Simulation summary

## alpha′-Ag3In in Pm-3m
vdW-DF-cx results
volume: 18.2 Å³/atom
measured: volume 17.79 Å³/atom (diffraction)

## Ta2NbW5 in Cmmm
HSE06 hybrid DFT results
volume: 16.5 Å³/atom